1. Ta2W2S7Se (P3m1): rVV10 E_form -0.81 eV/atom
2. L12 TiPt3 (Pm-3m), at 12 GPa: hybrid DFT (HSE06) frequency of the lowest Γ-point optical mode (negative values denote imaginary frequencies) 114.5 cm^-1
3. In3GaSb2As6 (P3m1), on the lattice of In3GaAl2As6: MACE-MPA-0 (machine-learned potential) frequency of the lowest Γ-point optical mode (negative values denote imaginary frequencies) -45.75 cm^-1
4. NaAgPo (P4/nmm): PET-MAD-S 1.6 (machine-learned potential) average volume per atom 27.4 A^3/atom
5. ZrO2 (C2/m): hybrid DFT (HSE06) computed energy gap 5.68 eV; vs expt.: ZrO2 (P21/c): band gap = 5.5 eV
6. CaSb2SnO6 (R3): DFT (r2SCAN) (remark: doubtful) Debye temperature from elastic wave velocities 309.1 K
7. AlB4Sb5 (R3m): DFT (PBEsol) frequency of the lowest Γ-point optical mode (negative values denote imaginary frequencies) 40.93 cm^-1
8. LiScTe2 (R-3m): DFT (PBEsol) (remark: doubtful: the gap is so narrow that the bands may be inverted) average electron effective mass 0.44 mₑ
9. InAlGa2S6 (Cm): MACE-MPA-0+D3(BJ) (machine-learned potential) (remark: without LO-TO splitting) highest-frequency Γ mode without LO–TO splitting 371 cm^-1
10. zinc-blende SiGe (F-43m), +2.25% uniaxial strain along [110]: DD-r2SCANH computed minimum vertical band gap 2.163 eV
11. VTl2F4 (I4/mmm), +0.8% biaxial strain in the (001) plane: AM05+U magnetic moment 0.43 Bohr magnetons per atom
12. La5YAu4Li2 (I4mm): DFT (r2SCAN) E_form -0.56 eV/atom
13. Ga2N (P63mc): HSE12 electronic density of states near the Fermi level (within about 0.2 eV) 0.115 states/eV per atom
14. InGa5N6 (P3m1): DFT (PBEsol) average volume per atom 12.0 A^3/atom
15. Ta3Cu2Al3 (P3m1): DFT (r2SCAN) electronic density of states near the Fermi level (within about 0.2 eV) 0.382 states/eV per atom
16. GdAgO2 (R-3m): DFT (PBEsol) average volume per atom 16.8 A^3/atom
17. Nb3VO10 (Pm): DFT (PBEsol) average electron effective mass 1.79 mₑ
18. Ni7Ge (Fm-3m), +3.6% biaxial strain in the (001) plane: WC magnetic moment 0.30 Bohr magnetons per atom
19. CoNiZnSi (F-43m): hybrid DFT (HSE06) electronic density of states near the Fermi level (within about 0.2 eV) 0.193 states/eV per atom, degree of spin polarisation around EF 12.30 %, largest single-site spin moment (m_max) 1.573 Bohr magnetons
20. AgCu2SbTe4 (I-42m): DFT (r2SCAN) (remark: without LO-TO splitting) highest-frequency Γ mode without LO–TO splitting 172 cm^-1
21. MgScAlO4 (Imma): DFT (r2SCAN) E_form -3.40 eV/atom
22. Ti2Mo (Cmcm): hybrid DFT (HSE06) electronic density of states near the Fermi level (within about 0.2 eV) 0.784 states/eV per atom
23. In4LiI5 (R-3m): r2SCAN+SOC average volume per atom 39.3 A^3/atom
24. BaCu3 (R-3m), on the lattice of BaPt3: DFT (PBEsol) (remark: doubtful) mean Fermi velocity ⟨vF⟩ 5.482 10⁵ m/s
25. Hf5Ni3 (P4/mmm): vdW-DF-cx average volume per atom 17.0 A^3/atom
26. Pt2Ni2CuRu3 (Fmmm), +2% biaxial strain in the (001) plane, other dimensions held: DFT (PBEsol) mean NN distance 2.647 Å, min. Ru–1NN distance 2.647 Å, longest Ru–X distance (X = first-shell neighbor) 2.685 Å
27. HfRuTe (F-43m): TASK average electron effective mass 0.17 mₑ
28. LaNiSn (P63/mmc): DFT (r2SCAN) (remark: doubtful: it relaxed to a cell whose proportions differ from the given one's by over 8%) average volume per atom 24.5 A^3/atom
29. Ba2TiSnO6 (C2/m), on the lattice of Ba2PbSnO6: mTASK computed minimum vertical band gap 3.069 eV
30. Cu2CdGeS2Se2 (Fmm2), -1.2% biaxial strain in the (001) plane: DFT (LDA) average volume per atom 20.3 A^3/atom
31. BaNiZnBr6 (P312): hybrid DFT (HSE06) computed energy gap 3.67 eV
32. Ti2IrSi3 (P4/mmm): PET-OMat-S (machine-learned potential) frequency of the lowest Γ-point optical mode (negative values denote imaginary frequencies) 52.97 cm^-1